Computed values

We ran r2SCAN on SrGe₂Si₂O₇ in R3̄ and found that its cell volume per atom is 14 A^3/atom.
We ran r2SCAN on Ba₂Sb₂Te₅ in Pnnm and found that its cell volume per atom is 38 A^3/atom.
When NaMgAlIrO₆ in C2 is calculated with r²SCAN+rVV10, the cell volume per atom is 12 A^3/atom.
When B2 RuGa is calculated with r²SCAN+rVV10, the cell volume per atom is 13 A^3/atom. Experiment gives it a volume of 13.64 Å³/atom (diffraction).
When Ta₂SiO₇ in P2 is calculated with r²SCAN+rVV10, the cell volume per atom is 13 A^3/atom.
We ran r2SCAN on BaNiTe₃ in Cmcm and found that its cell volume per atom is 29 A^3/atom.
When BaCo₄N₂ in P1 is calculated with r2SCAN, the cell volume per atom is 14 A^3/atom.
When Al₂GeSb₂ in P4̄2m is calculated with r²SCAN+rVV10, the cell volume per atom is 28 A^3/atom.
We ran r2SCAN on Sr₅GeP₂ in P2₁/c and found that its cell volume per atom is 32 A^3/atom.
We ran r²SCAN+rVV10 on TaNb₂Te₅ in C2/m (no spin) and found that its cell volume per atom is 27 A^3/atom.
When Mo₃N in P6₃22 is calculated with r2SCAN, the cell volume per atom is 13 A^3/atom.
We ran r2SCAN on TaRu₁₆Si₁₅ in Fm3̄m and found that its cell volume per atom is 13 A^3/atom.